First-principles data

Crystal  Space group  Case  measured  Functional  Remark  Result
Pt$_2$AgHg$_2$  R$\bar{3}$m  -  -  DFT (PBEsol)  -  volumetric mass density 16.92 g/cm^3; total density of states (TDOS) at E$_F$ 0.49 per eV per atom
Zr7Ni8Sn4Sb4  I-4m2  -  -  r2SCAN+rVV10  -  formation energy per atom -0.74 eV/atom
KMn$_{15}$S$_{15}$Cl  R3m  -  -  HSE06 hybrid DFT  -  volume 18.3 Å^3/atom
Pt2CuB(130) slab  Cmcm, orthorhombic  -  -  r2SCAN meta-GGA  on (130), with the saddle 0.21 eV below the gas  r2SCAN activation energy for H$_2$O dissociation from the gas phase 0.00 eV
LiMgN  F-43m  -  LiMgN (alloy, Fm-3m): band gap = 3.2 eV (photoacoustic spectroscopy); LiMgN (antifluorite type): density = 2.41 g/cm³  HSE06 hybrid DFT  -  computed direct gap E$_g$^dir 3.70 eV; volumetric mass density 2.48 g/cm^3; E$_{compound}$ − E$_{competing}$ phases -71 meV/atom
HfZr2Se6  P-3m1  -  -  r2SCAN+D4  -  shear modulus G 22 GPa; Young's modulus E 52 GPa
Zn$_4$B$_6$O$_{12}$Se  I$\bar{4}$3m  -  -  r2SCAN meta-GGA  -  bulk modulus B 191 GPa
Li$_2$CuI$_3$  Cmc2$_1$  -  -  r2SCAN meta-GGA  -  formation energy per atom -0.98 eV/atom
SrLaPt$_6$P$_2$  P4mm  -  -  r2SCAN meta-GGA  -  formation energy per atom -1.03 eV/atom
(132) KCuTiS$_3$ surface  Cmcm  -  -  r2SCAN meta-GGA  -  surface energy σ 0.39 J m⁻²
ordered Mg$_{0.5}$Cd$_{0.5}$O  R$\bar{3}$m  -  -  r2SCAN meta-GGA  -  volume 11.2 Å^3/atom
Sr2NiO4  I4/mmm  -  -  r2SCAN meta-GGA  -  formation energy per atom -2.19 eV/atom
Li$_7$Zr$_{16}$N$_{24}$  Pmmm  -  -  r2SCAN meta-GGA  -  shear modulus G 114 GPa; Young's modulus E 283 GPa
RaPd$_5$  Pnma  -  -  r2SCAN meta-GGA  -  shear modulus G 28 GPa; Young's modulus E 76 GPa
Sc$_2$Fe$_3$Co  R$\bar{3}$m  -  -  r2SCAN meta-GGA  -  formation energy per atom -0.25 eV/atom
Ca2ThMoO4(PO4)2  I41/amd  (100) surface  -  r2SCAN meta-GGA  -  ionization energy 7.33 eV
(312) Pd$_4$AuHg$_3$ surface  P4/mmm  -  -  r2SCAN meta-GGA  -  surface energy σ 1.10 J m⁻²
TaO(BO$_3$)  Imma  -  TaO(BO3) (I41/amd): volume = 8.82 Å³/atom (diffraction)  r2SCAN+rVV10  -  volume 13.1 Å^3/atom
Sr$_3$Ga$_3$Ge$_2$SbO$_{14}$  P321  -  -  G0W0 with spin-orbit coupling  -  computed band gap 5.89 eV
UTiNi2H6  Amm2  -  -  r2SCAN meta-GGA  -  formation energy per atom -0.30 eV/atom
Ni3Si  I-4  neutral Ni vacancy  -  r2SCAN meta-GGA  -  change in total cell magnetization due to one vacancy 0.00 μ_B
(11$\bar{1}$) Sm$_2$Ru$_2$Sn surface  C2/c  -  -  r2SCAN meta-GGA  on (11−1), with the saddle 0.51 eV below the gas  r2SCAN activation energy for N$_2$ dissociation from the gas phase 0.00 eV
Ba$_3$WO$_6$  Fm$\bar{3}$m  -  -  r2SCANh  -  computed band gap 3.95 eV
Sr$_2$Al$_2$S$_5$  P4$_1$2$_1$2  -  -  HSE06 hybrid DFT  -  formation energy per atom -1.73 eV/atom
(20$\bar{1}$) In$_3$AsTe$_3$ surface  Cm  -  -  r2SCAN+rVV10  -  surface energy σ 0.49 J m⁻²
CaUZr22O24N16  Pm  -  -  r2SCANh  -  computed direct gap E$_g$^dir 3.11 eV; computed fundamental gap including spin–orbit effects 2.91 eV; volumetric mass density 5.22 g/cm^3; E$_{compound}$ − E$_{competing}$ phases 17 meV/atom
(001) Y$_4$SbTe$_4$ surface  I4/m  slab: large  -  r2SCAN meta-GGA  -  H adsorption energy (r2SCAN) 0.30 eV; N adsorption energy (r2SCAN) 0.13 eV; E$_{ads}$(H) − E$_{ads}$(N) (r2SCAN) 0.17 eV
Ga$_2$AlS$_4$  P$\bar{3}$m1  -  -  G0W0@r2SCAN  -  computed electronic energy gap E$_g$ in the G0W0 approximation 2.97 eV
Cr$_4$BeB$_4$  C2/m  -  -  r2SCAN meta-GGA  -  volumetric mass density 5.83 g/cm^3; E$_{compound}$ − E$_{competing}$ phases 23 meV/atom; cohesive energy 5.07 eV/atom; total density of states (TDOS) at E$_F$ 0.50 per eV per atom
chalcopyrite BeCN$_2$  I$\bar{4}$2d  -  -  DD-r2SCANH  -  computed band gap 6.00 eV
Fe7Pd3  C2/m  transition: Curie  -  r2SCAN linear response  -  MFA Curie temperature from linear-response J$_{ij}$ 2201 K; θ$_{CW}$ (linear response) 2008 K; spin-wave bandwidth (linear response) 683 meV; linear-response spin-wave stiffness constant 361 meV Å²
PbHf$_6$O$_{13}$  P$\bar{1}$  -  -  r2SCAN meta-GGA  -  formation energy per atom -3.51 eV/atom